DFT results

Bi2CaO6 (P-31m, trigonal) (+1% biaxial strain in the (0001) plane) was studied in r2SCAN (remark: without LO-TO splitting), where its top zone-centre optical mode equals 572 cm^-1.
Within PBEsol, Ag5ScSr (I-4m2, tetragonal) (remark: without LO-TO splitting) is found to have a top zone-centre optical mode of 234 cm^-1.
Au2CsF8Rb (Imm2, orthorhombic) was studied in r2SCAN (remark: without LO-TO splitting), where its top zone-centre optical mode equals 590 cm^-1.
CoCuNi (P4mm, tetragonal) was studied in PBEsol (remark: without LO-TO splitting), where its top zone-centre optical mode equals 296 cm^-1.
ordered Ge0.6875Sn0.3125 (P3m1, trigonal) was studied in PBEsol (remark: without LO-TO splitting), where its top zone-centre optical mode equals 261 cm^-1.
Ga3Si2Sr3Zn (P-62m, hexagonal) was studied in PBEsol (remark: without LO-TO splitting), where its top zone-centre optical mode equals 249 cm^-1.
gamma-InSe (R3m) (+4.5% shear strain between [1-100] and [0001]) was studied in rVV10 (remark: without LO-TO splitting), where its top zone-centre optical mode equals 211 cm^-1. As measured, unstrained InSe (gamma (layered), R3m) has a highest zone-centre phonon of 227 cm⁻¹ (Raman).
BaPdSi2 (R-3m, rhombohedral) was studied in PBEsol (remark: without LO-TO splitting), where its top zone-centre optical mode equals 286 cm^-1.
Ag7Sn (Fm-3m, cubic) (+1% biaxial strain in the (111) plane) was studied in r2SCAN (remark: without LO-TO splitting), where its top zone-centre optical mode equals 161 cm^-1.
AgF (P63/mmc, hexagonal) was studied in HSE06 (remark: doubtful: it relaxed to a cell whose proportions differ from the given one's by over 8%; without LO-TO splitting), where its top zone-centre optical mode equals 321 cm^-1.
Na2ScInI6 (R3) was studied in PBEsol (remark: without LO-TO splitting), where its top zone-centre optical mode equals 198 cm^-1.
Within PET-OMat-S (machine-learned potential), Ag2CuIn (Pmmm) (remark: doubtful; without LO-TO splitting) is found to have a top zone-centre optical mode of 159 cm^-1.
AgInTe2 (I-42m, tetragonal) (+0.5% biaxial strain in the (110) plane) was studied in PBEsol (remark: without LO-TO splitting), where its top zone-centre optical mode equals 211 cm^-1. Experiment gives unstrained AgInTe2 (I-42d) a highest zone-centre phonon of 168 cm⁻¹ (far-infrared reflectivity).
Within PET-OMAD-S (machine-learned potential), RuSn2 (I4/mcm, tetragonal) (+2% biaxial strain in the (110) plane, other dimensions held) (remark: without LO-TO splitting) is found to have a top zone-centre optical mode of 212 cm^-1.
Within r2SCAN, N2ScY (C2/m, monoclinic) (remark: without LO-TO splitting) is found to have a top zone-centre optical mode of 656 cm^-1.
Within r2SCAN, O4PtRu (Cmmm, orthorhombic) (at 2 GPa) (remark: without LO-TO splitting) is found to have a top zone-centre optical mode of 745 cm^-1.